Simulation summary

| compound | space group | case | method | remark | result | experiment |
|---|---|---|---|---|---|---|
| TaSi2C3 | I-4m2 | - | LDA | - | incompressibility 218 GPa | - |
| ZrV3 | #225 | - | PBEsol | - | formation enthalpy 0.19 eV/atom | - |
| B2AlN3 | #119 | - | PBEsol | without LO-TO splitting | highest phonon wavenumber at q = 0 (without LO–TO splitting) 1105 cm-1 | - |
| InGaBP3 | #44 | in the InGaBAs3 lattice | r2SCAN | - | avg. NN distance rNN 2.343 Å; average P-site bond length (first coordination sphere) 2.371 Å | - |
| potarite (PdHg) | #123 | - | PBEsol | - | density of states within about 0.2 eV of the Fermi energy 0.267 states/eV per atom; mean Fermi speed 10.03 10⁵ m/s; shear modulus (VRH average) 37.83 GPa; polycrystalline Young's modulus (Hill) 104.5 GPa; elastic stiffness constant C11 187.9 GPa; elastic stiffness constant C12 113.0 GPa | - |
| NaLi2Y3S6 | #12 | - | PBEsol | - | incompressibility 50 GPa | - |
| antiperovskite La3AlN | #221 | - | PBEsol | - | electron-phonon mass enhancement parameter λ 0.398; electron MFP at room temperature 5.760 nm | - |
| GaAl2N3 | I4/mmm | +2% uniaxial strain along [100] | revTPSS | - | volume per atom 8.9 Å³/atom | - |
| TiAl3 | Cmmm | - | PBEsol | - | incompressibility 105 GPa | TiAl3 (I4/mmm): bulk modulus = 97 GPa (ultrasonic pulse echo) |
| W5Nb3 | #155 | - | PBEsol | - | formation enthalpy 0.08 eV/atom | - |
| TiZr2NbN4 | P-6m2 | on the lattice of HfZr2NbN4 | PBEsol | - | intrinsic resistivity at 300 K 51.0 μΩ·cm | - |
| ZrTe (zirconium monotelluride) | #187 | -1.2% strain applied along the [0001] axis | r²SCAN+SOC | - | E_strained − E_unstrained 1.461 meV/atom; uniaxial tensile stress (negative in compression) -1.629 GPa | - |
| Ti2NbAl5 | #123 | - | PBEsol | - | lowest Γ-point phonon frequency excluding acoustic modes (imaginary reported as negative) 132.0 cm-1; basal-plane resistivity due to electron-phonon scattering at room temperature 18.53 μΩ·cm; phonon resistivity ρph parallel to c at room temperature 31.05 μΩ·cm; electron MFP at room temperature 9.159 nm | - |
| Ba2GeO4 (barium orthogermanate) | #139 | - | MS2 | - | calculated bandgap 2.84 eV | - |
| Hf2MoTiN4 | #139 | - | PBEsol | - | volume per atom 10.6 Å³/atom | - |
| WSiC2 | P-4m2 | - | PBEsol | - | directionally averaged resistivity–mean free path product 7.461 10⁻¹⁶ Ω m²; basal-plane resistivity scaling figure of merit (ρ0λ) 7.018 10⁻¹⁶ Ω m²; out-of-plane (c-axis) ρλ product 8.538 10⁻¹⁶ Ω m²; polycrystalline Poisson's ratio ν (Hill average) 0.352; polycrystalline longitudinal elastic wave velocity vl 6.176 km s⁻¹; transverse acoustic velocity vT in polycrystalline form 2.955 km s⁻¹ | - |
| Ti2CuGa | #139 | - | PBE | - | density of states within about 0.2 eV of the Fermi energy 1.082 states/eV per atom; mean Fermi speed 3.177 10⁵ m/s | - |
| rutile hafnium oxide | - | - | PET-MAD-S 1.6+D3(BJ) (machine-learned potential) | - | volume per atom 12.5 Å³/atom | HfO2 (P21/c): volume = 11.53 Å³/atom (diffraction) |
| fluorite-type PtGa2 | Fm-3m | - | r2SCAN | - | electron-phonon mass enhancement parameter λ 0.684; electron MFP at room temperature 8.045 nm | - |
| fluorite-type AuGa2 | - | - | WC | - | volume per atom 19.3 Å³/atom | volume = 18.57 Å³/atom (diffraction) |
| W2N (ditungsten nitride) | #141 | in the Ti2N lattice | PET-OMat-S (machine-learned potential) | - | lowest Γ-point phonon frequency excluding acoustic modes (imaginary reported as negative) -299.4 cm-1 | - |
| ReGa2 | #194 | - | PBE | - | calculated bandgap 0.00 eV | - |
| rock-salt lithium hydride | - | - | HSE06@PBE | - | calculated smallest valence-to-conduction band gap at the same k-point 3.970 eV | - |
| α-boron | - | biaxially strained by -2% in the (0001) plane | r²SCAN0 | - | calculated smallest valence-to-conduction band gap at the same k-point 2.647 eV | B (amorphous): smallest direct gap = 2.08 eV (298 K, onset of direct absorption, tentative assignment, 0.37 um film, optical absorption) |
| MoP | P-6m2 | +4.5% biaxial strain in the (10-10) plane | PET-OMat-S (machine-learned potential) | - | volume per atom 15.3 Å³/atom | unstrained MoP (P-6m2): volume = 14.35 Å³/atom (diffraction) |
| Ta2HfC3 | #139 | - | r2SCAN | - | basal-plane resistivity scaling figure of merit (ρ0λ) 9.547 10⁻¹⁶ Ω m²; out-of-plane (c-axis) ρλ product 8.652 10⁻¹⁶ Ω m²; polycrystalline Poisson's ratio ν (Hill average) 0.206; polycrystalline longitudinal elastic wave velocity vl 6.613 km s⁻¹; transverse acoustic velocity vT in polycrystalline form 4.023 km s⁻¹; Debye temperature from elastic constants 586.1 K | - |
| BaAlSiH | #8 | - | PET-OMAD-S (machine-learned potential) | - | incompressibility 49 GPa | - |
| CrB-type CaSi | Cmcm | +1.6% biaxial strain in the (001) plane | r2SCAN | without LO-TO splitting | highest phonon wavenumber at q = 0 (without LO–TO splitting) 380 cm-1 | CaSi (Cmcm): highest zone-centre phonon = 355.9 cm⁻¹ (film, micro-Raman at room temperature) |
| LuAuSn | F-43m | - | optB88-vdW | - | volume per atom 24.6 Å³/atom | volume = 23.58 Å³/atom (diffraction) |
| Ta2NbN3 | #155 | biaxially strained by +3.6% in the (0001) plane | PBEsol | - | lowest Γ-point phonon frequency excluding acoustic modes (imaginary reported as negative) 189.6 cm-1 | - |
| rock-salt niobium carbide | #225 | - | PBE | - | density of states within about 0.2 eV of the Fermi energy 0.371 states/eV per atom; mean Fermi speed 8.025 10⁵ m/s | - |
| Pb2ZnSe2Te | #139 | - | r2SCAN | - | volume per atom 27.6 Å³/atom | - |